Simulation summary

According to PBEsol, antifluorite dirubidium sulfide [Fm-3m] (P = 2 GPa) has a calculated energy gap of 2.18 eV.

According to PBEsol, rutile hafnium(IV) oxide has a me* of 0.74 m_0.

At the PBE level, intermetallic TiWCuNi [F-43m] (using the TiWMoNi cell parameters) shows a calculated energy gap of 0.00 eV.

In experiments on LiNbO3 (R3c), the volume is 10.62 Å³/atom (300 K, diffraction). According to PET-OMAD-S (machine-learned potential), ferroelectric LiNbO3 [R3c] has a volume per atom of 10.5 A^3/atom.

According to r2SCAN, L10 PtCd (remark: doubtful) has an average electron speed at the Fermi level of 11.12 10⁵ m/s.

At the PET-OMat-S (machine-learned potential) level, alpha-dilithium oxide ((111)-plane biaxial strain: +1.2%) shows an E_strain of 1.328 meV/atom and an average in-plane stress (tensile positive) of 2.090 GPa.

At the PET-OMat-S (machine-learned potential) level, hcp elemental cadmium [P63/mmc] (uniaxially strained by +1.6% along [0001]) shows a min. optical phonon freq. at Γ (imag. as negative) of 28.27 1/cm.

Experimentally, unstrained AlP (F-43m) has a band gap of 2.45 eV (300 K, indirect absorption edge). At the HSE06@PBE level, AlP [F-43m] (on the lattice of AlAs) shows a calculated energy gap of 2.48 eV.

According to PET-OMAD-S (machine-learned potential), B2 ScZn has a bulk elastic modulus of 75 GPa.

According to MACE-MPA-0 (machine-learned potential), antiperovskite Na3OI has a volume per atom of 21.5 A^3/atom.

Experiment gives LiF (Fm-3m) a volume of 8.17 Å³/atom (diffraction). According to PBEsol, lithium fluoride has a volume per atom of 8.0 A^3/atom.

At the PBEsol level, thallium bismuth diselenide [R-3m] shows a second-order elastic constant C44 of 32.55 GPa, a Poisson's ratio νH in the Hill approximation of 0.273, a longitudinal sound speed in the polycrystalline material of 2.979 km/s, a transverse sound velocity vt of the polycrystalline aggregate of 1.665 km/s and a θD from elastic constants of 180.2 K.

At the LDA level, intermetallic Hf3ZrNi4Sn4 [P-43m] shows a highest phonon frequency at q = 0 for the cell used in the calculation of 245.1 1/cm and an energy relative to the composition-weighted average of HfNiSn and ZrNiSn in their F-43m forms of -0.014 meV/atom.

Experimentally, Al (Fm-3m) has a product of resistivity and mean free path of 7.6 10⁻¹⁶ Ω m² (single crystal, by Fuchs' model, residual resistivity against thickness). According to PBE, Al [Fm-3m] has an orientation-averaged ρλ product of 5.033 10⁻¹⁶ Ω m².

At the PET-OMAD-S (machine-learned potential) level, TlYTe2 (thallium yttrium telluride) [R-3m] shows a bulk elastic modulus of 35 GPa.

At the PET-OMat-S (machine-learned potential) level, marcasite-type RuAs2 [Pnnm] (-2.25% biaxial strain in the (100) plane) shows an E_strain of 11.80 meV/atom and an average in-plane stress (tensile positive) of -5.278 GPa.

At the PET-OMAD-S (machine-learned potential) level, intermetallic BaLi3 [Fm-3m] (remark: doubtful: the cell and its end members may not have kept one structure) shows a mixing energy relative to Ba and Li in the Im-3m structure of 96.49 meV/atom.

According to PBEsol, WGeTi [I4mm] has an E_form of -0.26 eV atom⁻¹.

According to GFN1-xTB (tight binding), NiSi2 [Fm-3m] (at 4 GPa) has a min. optical phonon freq. at Γ (imag. as negative) of 195.9 1/cm.

At the PBE level, Ni2TlS2 (nickel thallium sulfide) [I4/mmm] shows an E_form of -0.34 eV atom⁻¹.

In the lab, unstrained AuSn (B8_1, P63/mmc) shows a band gap of 0 eV (a metal, no gap). According to r2SCAN, δ-AuSn [P63/mmc] ((11-20)-plane biaxial strain: +1%) has a calculated energy gap of 0.00 eV.

In the lab, unstrained CaF2 (Fm-3m) shows a thermal conductivity of 9.5 W/(m K) (298 K). In the lab, unstrained CaF2 (cubic, Fm-3m) shows a thermal conductivity of 10 W/(m K). In the lab, unstrained CaF2 (fluorite, Fm-3m) shows a thermal conductivity of 9.7 W/(m K) (300 K). According to PBEsol, fluorite calcium difluoride ((111)-plane biaxial strain: -1%) has a min. optical phonon freq. at Γ (imag. as negative) of 248.5 1/cm, an orientation-averaged phonon thermal conductivity at 300 K of 10.20 W/(m·K), a basal-plane (⊥ c) lattice thermal conductivity at T = 300 K of 10.42 W/(m·K), a c-axis component of the lattice thermal conductivity tensor at 300 K of 9.745 W/(m·K) and a direction-averaged lattice contribution to the thermal conductivity at 300 K with every element isotopically pure of 10.25 W/(m·K).

According to PBEsol, ScAlN2 (scandium aluminum nitride) [R3m] has a static dielectric constant κ of 11.2.

At the PBEsol level, TaNbP2 (tantalum niobium phosphide) [P-6m2] shows an E_form of -1.06 eV atom⁻¹.